Calculated properties

1. Dy$_2$O$_3$ (space group R$\bar{3}$c): r2SCAN meta-GGA volume per atom 14.5 Å³ per atom; vs observed: Dy2O3 (Ia-3): volume = 15.01 Å³/atom (diffraction)
2. ReCs$_{20}$As$_3$S$_{16}$F$_8$ (space group Amm2): r2SCAN meta-GGA volume per atom 36.5 Å³ per atom
3. AuIr$_7$Co (space group P$\bar{3}$m1): r2SCAN meta-GGA volume per atom 14.3 Å³ per atom
4. inverse Heusler CoMn$_2$Si: r2SCAN meta-GGA volume per atom 11.2 Å³ per atom
5. HfGaAlSi (space group I-4m2): r2SCAN meta-GGA volume per atom 16.1 Å³ per atom
6. Sc10C4O7 (space group P-1): r2SCAN meta-GGA volume per atom 12.2 Å³ per atom
7. ZnO (space group Cmmm): r2SCAN meta-GGA volume per atom 11.0 Å³ per atom; vs observed: ZnO (P63mc): volume = 11.80 Å³/atom (diffraction)
8. V$_4$Cu$_2$O$_{11}$ (space group C2/m): r2SCAN+U+rVV10 volume per atom 12.3 Å³ per atom
9. Pd$_2$Li$_3$H$_3$ (space group I4/mmm), without spin polarization: r2SCAN meta-GGA volume per atom 9.9 Å³ per atom
10. TlY(C$_2$O$_4$)$_2$·4H$_2$O (space group I4$_1$/a): r2SCAN+rVV10 volume per atom 11.2 Å³ per atom
11. NiCr2O7 (space group P21): r2SCAN+U volume per atom 14.9 Å³ per atom
12. In$_4$CdAs$_4$Te (space group P$\bar{3}$m1): r2SCAN+rVV10 volume per atom 29.5 Å³ per atom
13. MgCa$_2$Li$_2$SiN$_4$ (space group C2/m): r2SCAN meta-GGA volume per atom 11.5 Å³ per atom
14. CoLa$_3$ (space group Pnma): r2SCAN meta-GGA volume per atom 29.9 Å³ per atom
15. ZnCuSi$_3$N$_5$ (space group P2$_1$): r2SCAN meta-GGA volume per atom 10.0 Å³ per atom
16. Ca8Ge15RuO40 (space group Pm): r2SCANh volume per atom 10.8 Å³ per atom
17. CoY (space group Pnma): r2SCAN meta-GGA volume per atom 21.0 Å³ per atom
18. Sn$_6$Fe$_5$MnTm (space group Cmm2): r2SCAN meta-GGA volume per atom 17.7 Å³ per atom
19. Zr4Sb5 (space group P63/mcm): r2SCAN meta-GGA volume per atom 23.4 Å³ per atom
20. TiSi$_2$O$_6$ (space group I$\bar{4}$2d): HSE06 hybrid DFT volume per atom 18.4 Å³ per atom
21. MnCsO$_4$ (space group Pnma): r2SCAN+rVV10 volume per atom 18.2 Å³ per atom; vs observed: volume = 19.32 Å³/atom (diffraction)
22. Sn$_4$Zr$_5$O$_{15}$ (space group P$\bar{1}$): r2SCAN meta-GGA volume per atom 13.3 Å³ per atom
23. AlInN$_2$ (space group Pna2$_1$): r2SCAN+rVV10 volume per atom 12.7 Å³ per atom
24. Cs2Sr3Ti4O11F2 (space group Fmm2): r2SCAN meta-GGA volume per atom 13.9 Å³ per atom